Computed values

Q: What does DFT (LDA) give for trigonal TiSnS4 (space group P-3m1)?
A: The theoretical direct band gap is 0.448 eV.

Task: estimate the GW (G0W0@PBE) result for ScAlP2 (space group P3m1).
Answer: theoretical direct band gap 2.710 eV

Q: What does HSE06@PBE give for monoclinic Sn2Ge2SSe3 (space group Pm) (sheared by +1.8% between the [010] and [001] axes)?
A: The theoretical direct band gap is 1.385 eV.

Task: estimate the GW (G0W0@PBE) result for tetragonal scandium aluminate (space group I4/mcm).
Answer: theoretical direct band gap 4.843 eV

Task: estimate the HSEsol result for trigonal LaY2ScO6 (space group P3m1).
Answer: theoretical direct band gap 5.400 eV

Q: What does r²SCAN0 give for titanium dioxide-II (space group Pbcn) (-1% [001] uniaxial strain)?
A: The theoretical direct band gap is 5.368 eV.
As measured, unstrained TiO2 (anatase, I41/amd) has a smallest direct gap of 3.98 eV (experiment quoted from earlier work).

Q: What does HSE06@PBE give for KI (space group Fm-3m) (-1% uniaxial strain along [110])?
A: The theoretical direct band gap is 4.893 eV.
Measurements on unstrained KI (rocksalt, Fm-3m) find a band gap of 6.2 eV.

Task: estimate the DFT-PBE result for AgScF4 (space group R-3m).
Answer: theoretical direct band gap 2.599 eV

Q: What does hybrid DFT (HSE06) give for cubic Ba2PbSnO6 (space group Fm-3m) (under an applied pressure of 6 GPa)?
A: The theoretical direct band gap is 1.270 eV.

Q: What does DFT (r2SCAN) give for a two-dimensional structure of GeSc2Se4 (strained +1.5% along both in-plane axes)?
A: The theoretical direct band gap is 0.696 eV.

Task: estimate the DFT (r2SCAN) result for Sr2ZrSnO6 (space group I4/m) (+0.75% biaxial strain in the (001) plane).
Answer: theoretical direct band gap 4.732 eV

Task: estimate the HSE06@PBE result for o-hafnia (space group Pca21) (-1% [100] uniaxial strain).
Answer: theoretical direct band gap 6.536 eV
Measurements on unstrained HfO2 (monoclinic, P21/c) find a smallest direct gap of 5.61 eV (powder, 300 K, diffuse reflectance).

Task: estimate the PBE0@PBE result for tetragonal MgSnZn2O4 (space group P-42m).
Answer: theoretical direct band gap 2.331 eV

Q: What does DFT-PBEsol give for Sr2ZrTiO6 (space group Fm-3m)?
A: The theoretical direct band gap is 2.444 eV.

Q: What does PBE+D4 give for CuAu-ordered AlGaN2 (space group P-4m2)?
A: The theoretical direct band gap is 2.882 eV.

Task: estimate the DFT-PBEsol result for a two-dimensional structure of In3Ga3S2Se4.
Answer: theoretical direct band gap 1.814 eV

Task: estimate the GW (G0W0@PBE) result for rhombohedral indium fluoride (space group R-3c).
Answer: theoretical direct band gap 7.211 eV
In the lab, it shows a band gap of 8.2 eV.

Q: What does DFT (LDA) give for tetragonal ZrTiS4 (space group P-4m2) (remark: doubtful: the gap is so narrow that the bands may be crossed or inverted)?
A: The theoretical direct band gap is 0.231 eV.

Q: What does DFT-PBEsol give for AlSb (space group F-43m)?
A: The theoretical direct band gap is 1.500 eV.
In the lab, it shows a smallest direct gap of 2.3 eV.

Task: estimate the PBE0@PBE result for theta-Al2O3 (space group C2/m) (+3% uniaxial strain along [010]).
Answer: theoretical direct band gap 7.043 eV
Experimentally, unstrained Al2O3 (R-3c) has a band gap of 9.0 eV.

Q: What does r²SCAN+D3(BJ) give for monoclinic AlGa3Sb4 (space group Cm)?
A: The theoretical direct band gap is 0.549 eV.

Q: What does rSCAN give for trigonal Sc2InN3 (space group P-3m1)?
A: The theoretical direct band gap is 2.520 eV.

Task: estimate the DFT-PBEsol result for monoclinic HfZr2TiO8 (space group Pm) (-2.4% biaxial strain parallel to (001)).
Answer: theoretical direct band gap 3.004 eV

Q: What does DFT-PBE give for rhombohedral lead(II) bromide (space group R-3m)?
A: The theoretical direct band gap is 2.501 eV.
When PbBr2 (Pnma) is measured, the optical gap is 3.93 eV (8 K, two-photon excitation spectroscopy).